DFT results

Calculations on F₂IRb (P6₃/mmc) with HSE06 hybrid DFT yield a density of 3.477 g cm⁻³, a ⟨dNN⟩ of 2.298 angstrom, an a of 4.652 angstrom and an avg. NN distance at the Rb site (6 neighbors) of 2.900 angstrom.
With PET-MAD-S 1.6+D3(BJ) (machine-learned potential), we obtain for BiCdF₈Sb (Cm) a lowest zone-center optical phonon frequency (negative if imaginary) of 58.27 cm⁻¹.
With HSE06 hybrid DFT, we obtain for CGeSi₂ (P4̄m2) (at 7.5 GPa) a computed energy gap of 0.00 eV.
With HSEsol, we obtain for CuIn (P6/mmm) a density of states N(E) averaged over approximately EF ± 0.2 eV of 0.288 states/eV per atom.
Calculations on As₂GeTe₄ (R3̄m) (+2.4% biaxial strain in the (0001) plane) with HSE06 hybrid DFT yield a computed minimum direct band gap of 0.414 eV.
With HSE06 hybrid DFT, we obtain for ordered GaP₀.₅As₀.₅ (C2/m) a computed energy gap of 1.10 eV. Measurements on GaP0.5As0.5 (alloy, F-43m) find a band gap of 2.0 eV (300 K).
With DFT (PBEsol), we obtain for AlPtTi (P6₃/mmc) (+2.4% uniaxial strain along [11-20], other dimensions held) (remark: without LO-TO splitting) a top zone-centre optical mode of 330 cm⁻¹.
Calculations on GaAsO4 (F-43m) with r²SCAN+D3(BJ) (remark: doubtful) yield a reciprocal of the direction-averaged inverse hole effective mass of 2.273 mₑ.
Calculations on ordered Cd₀.₅Zn₀.₅CuO₂ (P4̄2m) with HSE06 hybrid DFT (remark: doubtful: the cell and its end members may not have kept one structure) yield an energy relative to the composition-weighted average of Cd₃ZnO₄ and Cu₃ZnO₄ in their P4̄3m forms of -222.2 meV atom⁻¹.
Calculations on As₂In₃N (Cmc2₁) with r2SCAN meta-GGA yield a formation energy of -0.22 eV per atom.
With r²SCAN+D3(BJ), we obtain for AsClTe (P6₃mc) (+2.4% uniaxial strain along [1-100], other dimensions held) a computed energy gap of 1.19 eV.
With HSE06 hybrid DFT, we obtain for As₂Ga₃N (P3m1) (-1.2% biaxial strain in the (10-10) plane) a density of states N(E) averaged over approximately EF ± 0.2 eV of 0.050 states/eV per atom, a strain energy of 2.249 meV atom⁻¹ and a direction-averaged in-plane stress σip (positive for tension) of -1.542 GPa.
With r2SCAN meta-GGA, we obtain for Ti4AlC2Se (P-6m2) (on the lattice of Ti4GaC2Se) a room-temperature resistivity of 16.8 micro-ohm cm.
Calculations on Bi₂N (R3̄m) with vdW-DF-cx (remark: doubtful: it includes the strain energy of another functional's geometry) yield a formation energy of 0.48 eV per atom.
With HSE06 hybrid DFT, we obtain for InTaV (Imma) a V/N of 17.2 Å3/atom.
With r2SCAN meta-GGA, we obtain for Ir₅Ru (Cmmm) (+3% biaxial strain in the (001) plane) an a of 3.947 angstrom, a unit-cell parameter b of 11.85 angstrom, a c of 3.746 angstrom, a density of 20.14 g cm⁻³, a ⟨dNN⟩ of 2.707 angstrom and a minimum first-shell distance around Ru of 2.717 angstrom.
Calculations on hcp Ag (P6₃/mmc) (+2.25% shear strain between [11-20] and [0001]) with DFT-LDA yield a density of states N(E) averaged over approximately EF ± 0.2 eV of 0.276 states/eV per atom, an average Fermi velocity of 13.41 10⁵ m/s, a strain energy of 0.348 meV atom⁻¹ and a shear stress of 0.575 GPa.
Calculations on As₂B₃InPSb (Pm) with PET-MAD-S 1.6 (machine-learned potential) yield a lowest zone-center optical phonon frequency (negative if imaginary) of 63.52 cm⁻¹.
Calculations on ordered Al₂Se₁.₅S₁.₅ (Cm) (+1% uniaxial strain along [001]) with r²SCAN+D3(BJ) (remark: without LO-TO splitting) yield a top zone-centre optical mode of 513 cm⁻¹.
Calculations on CaZn4Si3 (P4/mmm) with DFT (PBEsol) yield a formation energy of -0.16 eV per atom.
Calculations on AlIn₂Sc (P4/mmm) (on the lattice of YIn2Al) with SCAN (remark: doubtful) yield an average Fermi velocity of 6.061 10⁵ m/s.
With DFT (PBEsol), we obtain for HfZrRh6 (P4/mmm) (on the lattice of HfNbRh6) a ρph(300 K) in the ab plane of 10.51 micro-ohm cm, a phonon-limited resistivity along the c axis at room temperature of 10.28 micro-ohm cm, an electron-phonon interaction constant lambda of 0.327 and a mean free path le of conduction electrons at room temperature of 8.851 nm.
With HSE06+BSE, we obtain for In₂N₄ScY (R3̄m) (+1.6% uniaxial strain along [0001]) an index of refraction at 589 nm (excitons included) of 2.942.
With DFT (PBEsol), we obtain for GaNi₂Pd (P4/mmm) an incompressibility of 198 GPa.